Calculated properties

Mn₂EuSb₂ in P3m1, trigonal by GGA-PBEsol (remark: doubtful) => electronic density of states near the Fermi level (within about 0.2 eV) 1.046 states/eV per atom
copper(II) metasilicate (CuSiO₃) in Pmma, orthorhombic, (001) biaxial strain, ε = -0.5% by PBEsol+SOC (remark: not the ground state) => maximum atom-resolved spin moment 0.634 Bohr magnetons, maximum on-site orbital magnetic moment (absolute value) 0.063 Bohr magnetons
AuPd3 in Pmm2 by DFT-LDA => electronic density of states near the Fermi level (within about 0.2 eV) 1.682 states/eV per atom, average v_F 2.182 10⁵ m/s
CdMg₂CaO₄ in Cmmm, orthorhombic, (001) biaxial strain, ε = -3% by HSE06 hybrid DFT => calculated E_g 3.9 eV
ZrZnCu₂Se₄ in I4̄, tetragonal by GGA-PBEsol => ΔE_f -0.6 eV/atom
Cd3Zn3SeTe5 in P3m1, at 2 GPa by r2SCAN meta-GGA (remark: without LO-TO splitting) => maximum zone-center phonon frequency (no LO-TO splitting) 228 cm^-1
chalcopyrite SnCdSb₂ by GGA-PBEsol => ΔE_f 0.0 eV/atom
Co₂Rh₃ in I4/mmm, tetragonal by GGA-PBEsol => net magnetization 0.7 μB per atom
ZrTaTi2Si4 in Pm by AM05 => atomic volume 15 Å^3/atom
AlRuBiLaO₆ in R3, rhombohedral by r2SCAN meta-GGA => a 5.589 Å, cell length c 12.97 Å, theoretical density 8.122 g/cm^3, average nearest-neighbor distance 2.018 Å
NbLi₃Te₄ in P4̄3m, cubic by GGA-PBEsol => static dielectric constant 5
kesterite MnCu₂GeS₄ by r²SCAN+rVV10 => atomic volume 19 Å^3/atom
ordered In₀.₅Al₀.₅P in I4̄2d, tetragonal, +3% (001) biaxial strain, out-of-plane dimension fixed by DFT-LDA => lowest optical-branch frequency at the BZ center (negative for an imaginary mode) 85.75 cm^-1
LaRh2Si2N in I4/mmm, +4.5% biaxial strain in the (100) plane by GGA-PBEsol => electronic density of states near the Fermi level (within about 0.2 eV) 0.474 states/eV per atom, E_strain 49.49 meV atom⁻¹, average in-plane normal stress (+ tensile, − compressive) 10.27 GPa
BiTi₂NaO₆ in R3, rhombohedral by r2SCAN meta-GGA => a 5.462 Å, cell length c 13.64 Å, theoretical density 5.988 g/cm^3, average nearest-neighbor distance 1.964 Å; vs experiment: Na0.5Bi0.5TiO3 (alloy, rhombohedral perovskite, R3c): density = 6.01 g/cm³ (ceramic, X-ray density, powder XRD Rietveld)
Ga₂Cu₂YLa in P3̄m1, trigonal, in the unit cell of LaYCu₂Si₂ by r2SCAN meta-GGA => electronic density of states near the Fermi level (within about 0.2 eV) 0.807 states/eV per atom, Drude ħω_p (rms average over x, y and z) 4.573 eV, ħω_p,ab 4.807 eV, Drude ħω_p (c-axis component) 4.066 eV, orientationally averaged ρλ figure of merit 11.42 10⁻¹⁶ Ω m², resistivity–mean free path product in the basal plane 10.77 10⁻¹⁶ Ω m²
AuNaCs₂O in P4/mmm, tetragonal by GGA-PBEsol => G_VRH 11.08 GPa, VRH Young's modulus 28.02 GPa, C11 40.08 GPa, C12 7.11 GPa, C13 8.74 GPa
tetragonal cuprous mercuric iodide by BEEF-vdW => atomic volume 36 Å^3/atom; vs experiment: volume = 32.45 Å³/atom (diffraction)
Ba₂FrF₅ in I4/mmm, tetragonal, in the unit cell of FrPb₂F₅ by r2SCAN meta-GGA => lowest optical-branch frequency at the BZ center (negative for an imaginary mode) -80.35 cm^-1, average high-frequency dielectric constant 2.534, directionally averaged long-wavelength refractive index 1.592, double refraction (n_e − n_o) -0.021
BaRh2GaP in Fmm2 by r2SCAN meta-GGA => theoretical density 7.108 g/cm^3, average nearest-neighbor distance 2.558 Å, average distance between P and its 4 nearest neighbours 2.305 Å
PbBaSe₂ in P6₃/mmc, hexagonal by SCAN => ΔE_f -1.4 eV/atom
ordered NbS₁.₇₅Se₀.₂₅ in Cm, monoclinic by r²SCAN+D3(BJ) => theoretical density 4.684 g/cm^3, average nearest-neighbor distance 2.477 Å, a 25.24 Å, lattice parameter b 3.350 Å, cell length c 5.808 Å, conventional unit-cell parameter β 103.0 deg
AlGa₂AsSb₂ in P3m1, trigonal, +0.75% [0001] uniaxial strain by BEEF-vdW => electronic density of states near the Fermi level (within about 0.2 eV) 0.043 states/eV per atom, E_strain 0.419 meV atom⁻¹, uniaxial stress (tension positive) 0.690 GPa
Hg₃AuCa in I4mm, tetragonal by PET-OMat-S (machine-learned potential) => bulk modulus B 36 GPa